DFT results

ScGe$_2$SbS$_5$ (space group P3m1)
functional: rev-vdW-DF2
harmonic mean of the directional hole effective masses: 1.258 m_e

Sb2Te3 (space group R-3m), +0.5% biaxial strain in the (0001) plane
functional: PBE+D3(BJ)
frequency of the lowest Γ-point optical mode (negative values denote imaginary frequencies): 51.93 cm⁻¹

CsCl-type YCu
functional: GGA-PBEsol
theoretical density: 6.302 g/cm^3
nearest-neighbor distance averaged over all atoms: 2.966 angstrom
unit-cell parameter a: 3.425 angstrom
mean Cu-site bond distance (CN = 8): 2.966 angstrom
lab value: a = 3.476 Å

TiWO$_5$ (space group I4mm), P = 6 GPa
functional: GGA-PBE
mean atomic volume: 16.9 A^3/atom